{"compound": "Sc5Nb3Fe6Be9Al", "space_group": "R3m", "method": "DFT (r2SCAN)", "bulk modulus [GPa]": 110}
{"compound": "Mn2Ca3Si4O14", "space_group": "No. 15", "method": "r²SCAN+U", "bulk modulus [GPa]": 98}
{"compound": "ZrAuTl", "space_group": "P63/mmc", "method": "DFT (r2SCAN)", "bulk modulus [GPa]": 114}
{"compound": "AgMn3", "space_group": "No. 63", "method": "DFT (r2SCAN)", "bulk modulus [GPa]": 85}
{"compound": "cattierite (cobalt disulfide)", "method": "DFT (r2SCAN)", "bulk modulus [GPa]": 117, "lab value": "bulk modulus = 118.3 GPa (cattierite, single crystal, isothermal, linear P-V fit to 3.6 GPa, static compression)"}
{"compound": "MoMnLiO4F", "space_group": "No. 9", "method": "r²SCAN+U", "bulk modulus [GPa]": 62}
{"compound": "Ir4MnCr", "space_group": "No. 59", "method": "DFT-PBEsol", "bulk modulus [GPa]": 309}
{"compound": "Cu2Mn4BaKAs5", "space_group": "No. 107", "method": "DFT (r2SCAN)", "bulk modulus [GPa]": 38}
{"compound": "TlAlSe2", "space_group": "C2/c", "method": "r²SCAN+rVV10", "bulk modulus [GPa]": 35}
{"compound": "Rh2AlFeO6", "space_group": "No. 146", "method": "r²SCAN+U", "bulk modulus [GPa]": 235}
{"compound": "SnTi5Te3", "space_group": "No. 8", "method": "DFT-PBEsol", "bulk modulus [GPa]": 75}
{"compound": "LaF3 (lanthanum fluoride)", "space_group": "No. 62", "method": "DFT (r2SCAN)", "bulk modulus [GPa]": 99, "lab value": "LaF3 (P-3c1): bulk modulus = 100 GPa"}
{"compound": "Mg2(CH2O2N)(BO3)", "space_group": "No. 5", "method": "r²SCAN+rVV10", "bulk modulus [GPa]": 39}
{"compound": "YAsO4 (yttrium arsenate)", "space_group": "No. 63", "method": "DFT (r2SCAN)", "bulk modulus [GPa]": 62, "lab value": "YAsO4 (zircon, I41/amd): bulk modulus = 142 GPa (powder, 300 K, high-pressure XRD)"}
{"compound": "Ti5AgLi12Si6O29", "space_group": "No. 35", "method": "DFT (r2SCAN)", "bulk modulus [GPa]": 106}
{"compound": "Mo3WZr4B4N4", "space_group": "No. 25", "method": "DFT (r2SCAN)", "bulk modulus [GPa]": 292}
{"compound": "AuMg", "space_group": "No. 141", "method": "DFT (r2SCAN)", "bulk modulus [GPa]": 97}
{"compound": "AcAs", "space_group": "No. 225", "method": "r²SCAN+rVV10", "bulk modulus [GPa]": 66}
{"compound": "CrTaO4 (chromium tantalate)", "space_group": "No. 47", "method": "DFT (r2SCAN)", "bulk modulus [GPa]": 235, "lab value": "CrTaO4 (alloy, P42/mnm): bulk modulus = 181 GPa"}
{"compound": "Na9Fe4Mo5O28P", "space_group": "No. 160", "method": "r²SCAN+U", "bulk modulus [GPa]": 68}
{"compound": "BaTl2Te2O8", "space_group": "No. 166", "method": "DFT (r2SCAN)", "bulk modulus [GPa]": 39}
{"compound": "CsBaAs", "space_group": "F-43m", "method": "DFT (r2SCAN)", "bulk modulus [GPa]": 20}
{"compound": "PdFe2Mn", "space_group": "No. 71", "method": "DFT (r2SCAN)", "bulk modulus [GPa]": 153}
{"compound": "Zr3ScB8", "space_group": "No. 191", "method": "DFT (r2SCAN)", "bulk modulus [GPa]": 232}